{"compound": "2H-SiC", "space_group": "P63mc", "expt.": "volume 10.34 Å³/atom (diffraction)", "method": "PET-OMAD-S (machine-learned potential)", "volume per atom [A^3/atom]": 10}
{"compound": "Fe3 Ge2 Mo3", "space_group": "Pmmm", "method": "rSCAN", "net magnetic moment μ [μB/atom]": 0.9}
{"compound": "K2ClBr", "space_group": "P4/mmm", "system": "(110) surface, 6.6 Å film", "method": "HSE06@PBE", "electron affinity [eV]": 1.3}
{"compound": "HfSiC2", "space_group": "R3m", "system": "(11-20) surface, 8.3 Å film", "method": "r2SCAN meta-GGA", "valence band maximum below the vacuum level [eV]": 3.8}
{"compound": "Ge1 S1 Sb2 Te3", "space_group": "R3m", "system": "two-dimensional structure, layer count 2", "method": "r2SCAN+rVV10", "remark": "doubtful", "electron affinity [eV]": 4.0}
{"compound": "Zr2Ni", "space_group": "I4/mcm", "system": "(101) surface, 6.0 Å film", "method": "GGA-PBEsol", "WF [eV]": 3.6}
{"compound": "spinel MgIn2O4", "space_group": "Fd-3m", "method": "MACE-MPA-0+D3(BJ) (machine-learned potential)", "volume per atom [A^3/atom]": 13}
{"compound": "Ta1 W1", "space_group": "Cmmm", "system": "(010)-oriented surface, 13.9 Å thick", "method": "GGA-PBEsol", "remark": "doubtful: it includes the strain energy of another functional's geometry", "surface energy per unit area [J m⁻²]": 3.0}
{"compound": "ordered Ba0.5Ca0.5FCl", "space_group": "Imma", "method": "WC", "volume per atom [A^3/atom]": 20}
{"compound": "In1 Lu1 Ni1 Zn1", "space_group": "F-43m", "system": "substitutional gallium on the zinc site, 1 in every 8 substituted", "method": "GGA-PBEsol", "density of states within about 0.4 eV of the Fermi energy [states/eV per atom]": 0.408}
{"compound": "Zr2InC MAX phase", "space_group": "P63/mmc", "system": "neutral boron interstitial, supercell size: 32 atoms", "method": "GGA-PBEsol", "density of states within about 0.4 eV of the Fermi energy [states/eV per atom]": 0.341}
{"compound": "As1 Be1 Li1", "space_group": "P4/nmm", "system": "neutral arsenic vacancy, supercell size: 48 atoms", "method": "GGA-PBE", "remark": "doubtful", "total magnetization of the cell [μB]": 0.111, "largest on-site spin moment [μB]": 0.004}